Computed values

| Formula | Space group | Case | Theory | Remark | Result | measured |
|---|---|---|---|---|---|---|
| rhombohedral Al2BGa2P5 | R3m | +1.5% biaxial strain in the (10-10) plane | DFT-PBEsol | - | calculated smallest direct gap 0.711 eV | - |
| triclinic Au6ZnCu2 intermetallic | P-1 | - | vdW-DF3-opt1 | - | V/N 15.6 Å³/atom | - |
| tetragonal HfPt8 intermetallic | I4/mmm | - | SevenNet-0 (machine-learned potential) | - | c44 43.43 GPa; Poisson's ratio (Voigt–Reuss–Hill average) 0.433; aggregate compressional wave velocity VP 3.657 km/s; transverse acoustic velocity vT in polycrystalline form 1.256 km/s; Debye temperature from elastic constants 168.7 K | - |
| orthorhombic Ga | Cmcm | at 6 GPa | DFT-HSE06 | - | density of states within about 0.2 eV of the Fermi energy 0.283 states/eV per atom; Fermi velocity averaged over the Fermi surface 15.39 10⁵ m/s | - |
| rhombohedral Zr2VAl3 intermetallic | R-3m | - | DFT (LDA) | - | density of states within about 0.2 eV of the Fermi energy 1.049 states/eV per atom; maximum site-projected spin moment 0.000 μB; spin polarisation of the electronic states near the Fermi level -3.79 % | - |
| orthorhombic Hf2Sn intermetallic | Cmmm | - | PET-OMat-S (machine-learned potential) | without LO-TO splitting | highest Γ-point phonon frequency 168 cm⁻¹ | - |
| marcasite-type RuSb2 | - | - | DFT-r2SCAN | - | ΔEf -0.28 eV/atom | formation enthalpy -50.4 kJ/mol (give or take 0.016, by direct synthesis calorimetry) |
| tetragonal Hf2PSiTe2 | P-4m2 | - | DFT (LDA) | - | density of states within about 0.4 eV of the Fermi energy 0.236 states/eV per atom | - |
| orthorhombic Ge2N2O | Cmc2_1 | +2% uniaxial strain along [010] | DFT-PBEsol | - | static k value 7.7 | - |
| rhombohedral Ca2CdZnSe4 (calcium cadmium zinc selenide) | R3m | - | DFT-HSE06 | - | V/N 30.6 Å³/atom | - |
| orthorhombic Mg4NiRh intermetallic | Cmmm | - | HISS | - | calculated band-gap energy 0.00 eV | - |
| cubic La7Al intermetallic | Fm-3m | - | DFT-r2SCAN | - | density of states within about 0.2 eV of the Fermi energy 1.286 states/eV per atom | - |
| tetragonal Li2O (lithium oxide) | P4_2/mnm | +0.75% uniaxial strain along [100] | DFT-PBEsol | - | V/N 9.4 Å³/atom | unstrained Li2O (Fm-3m): volume 8.19 Å³/atom (diffraction) |
| B3NP2 | Imm2 | +1.2% uniaxial strain along [001] | DFT-PBEsol | without LO-TO splitting | highest Γ-point phonon frequency 964 cm⁻¹ | - |
| In4BP5 | R3m | - | r²SCAN+D3(BJ)-ATM | - | ΔEf -0.11 eV/atom | - |
| hexagonal Ir2B3 (iridium boride) | P6_3/mmc | - | DFT-PBEsol | - | ΔEf -0.15 eV/atom | - |
| bct In | - | +0.8% uniaxial strain along [110] | DFT-r2SCAN | - | electron-phonon resistivity at 300 K 10.8 μΩ cm | unstrained In (I4/mmm): resistivity 8 μΩ cm (293 K, bulk metal) |
| Cu2CdTiS4 | I-42m | - | DFT-HSE06 | - | calculated smallest direct gap 1.858 eV | - |
| CPV2 MAX phase | - | - | MACE-MPA-0 (machine-learned potential) | - | ΔEf -0.72 eV/atom | - |
| monoclinic Ca5NbO6 (calcium niobium oxide) | C2/m | +2.4% uniaxial strain along [100] | DFT-HSE06 | - | strain energy Es 4.698 meV per atom; uniaxial stress σ (positive in tension) 4.787 GPa | - |
| trigonal BaNbBiO6 (barium niobium bismuth oxide) | P312 | - | DFT-PBEsol | - | static k value 19.7 | - |
| tetragonal MgSc2ZrO (magnesium scandium zirconium oxide) | P4/mmm | - | MACE-MPA-0 (machine-learned potential) | - | c44 65.84 GPa; Poisson's ratio (Voigt–Reuss–Hill average) 0.276; aggregate compressional wave velocity VP 6.630 km/s; transverse acoustic velocity vT in polycrystalline form 3.690 km/s; Debye temperature from elastic constants 461.5 K | - |
| Sc4As3Se | Cmmm | on the lattice of Sc4Sb3Se | DFT-PBEsol | without LO-TO splitting | highest Γ-point phonon frequency 220 cm⁻¹ | - |
| cubic Ga2Ge2O7 | Fd-3m | - | r²SCAN+D3(BJ) | - | V/N 9.5 Å³/atom | - |
| LiMgSb | P63mc | - | WC | - | ΔEf -0.52 eV/atom | - |
| monoclinic Ge3SSe2Y6 | C2/m | - | PET-OMAD-S (machine-learned potential) | - | B0 70 GPa | - |
| cubic AsCu3Se4 | P-43m | at 1.5 GPa | DFT-HSE06 | - | lowest zone-center optical phonon frequency (negative if imaginary) 54.35 cm⁻¹ | - |
| Cs2AgTlCl4F2 | I4/mmm | - | DFT-r2SCAN | doubtful | mh* (harmonic average over directions) 0.666 m₀ | - |
| orthorhombic Al3AsGaSb3 | Amm2 | - | PET-OMAD-S (machine-learned potential) | - | VRH shear modulus G 29.69 GPa; VRH Young's modulus 74.80 GPa; Poisson's ratio (Voigt–Reuss–Hill average) 0.260; HV (empirical estimate) 4.483 GPa; aggregate compressional wave velocity VP 4.527 km/s; transverse acoustic velocity vT in polycrystalline form 2.579 km/s | - |
| tetragonal MgPb2S2Se | I4/mmm | at 2 GPa | DFT-r2SCAN | - | V/N 24.0 Å³/atom | - |
| orthorhombic Ca2VO3 (calcium vanadium oxide) | Immm | - | r²SCAN+D3(BJ) | - | total magnetic moment per atom 0.00 μ_B/atom | - |
| Rb2HfBr4I2 | C2/m | - | MS-PBEl | - | calculated band-gap energy 3.24 eV | - |